Computed values

Task: estimate the revTPSS result for TiWAl2Sn2 (Cc, #9) (remark: doubtful: it includes the strain energy of another functional's geometry).
Answer: E_f -0.03 eV/atom

Q: What does MACE-MPA-0 (machine-learned potential) give for lanthanum scandium oxide (LaScO3) (P63/mmc, #194)?
A: The volume per atom is 15.2 Å³ per atom.
When LaScO3 (Pnma) is measured, the volume is 13.31 Å³/atom (diffraction).